Calculated properties

compound; symmetry; system; functional; remark; result; experimental value
tetragonal Mg2TiO4(110) surface; -; -; r2SCAN; -; surface energy 1.2 J/m2; -
W2Ni15AlSb2; R-3m; -; r2SCAN; -; bulk modulus 215 GPa; -
GaPO4; Pna21; -; HSE06 with spin-orbit coupling where it matters, at 300 K; -; density-of-states mass of the electrons in HSE06 0.57 mₑ; -
LuPtAs; P-6m2; -; r2SCAN; -; "shear modulus 29 GPa; Young's modulus 80 GPa"; -
KAl7Si2F30; R-3; -; r2SCAN; -; "density 3.09 g/cm³; energy above competing phases 24 meV/atom; cohesive energy 5.25 eV/atom"; -
Nd2SiO5; C2/c; -; r2SCAN; -; formation energy -3.5 eV/atom; -
zircon (ZrSiO4); -; -; HSE06; -; "theoretical least direct gap 6.73 eV; theoretical band gap with spin-orbit coupling 6.45 eV"; band gap = 7.1 eV (estimate from synchrotron-excited luminescence spectra)
LaCo2Si2; P21/c; -; r2SCAN; -; "density 6.25 g/cm³; energy above competing phases 17 meV/atom; cohesive energy 5.18 eV/atom; states at Fermi level 0.37 per eV per atom"; -
Rh2As; Fm-3m; -; r2SCAN; -; bulk modulus 212 GPa; -
Lu3GeNb3WO16; P1; -; r2SCANh; -; magnetic moment 0.0 μB/atom; -
LiTlMgGeSe4; I-4; -; r2SCAN; -; volume 26 Å³/atom; -
Sc6Nb2C7; C2; -; r2SCAN; -; magnetic moment 0.0 μB/atom; -
half-Heusler HfCoSb(111) surface; -; spin polarization neglected; r2SCAN+rVV10; may be polar; surface energy 2.2 J/m2; -
Hf7Pt8AlGe8; F-43m; -; r2SCAN; -; bulk modulus 161 GPa; -
Li3IrPd4Zn4In4; Fm-3m; -; rev-vdW-DF2; -; formation energy -0.4 eV/atom; -
SrCa2SnTe4; I4/mmm; -; HSE06; -; "theoretical least direct gap 1.29 eV; theoretical band gap with spin-orbit coupling 1.08 eV"; -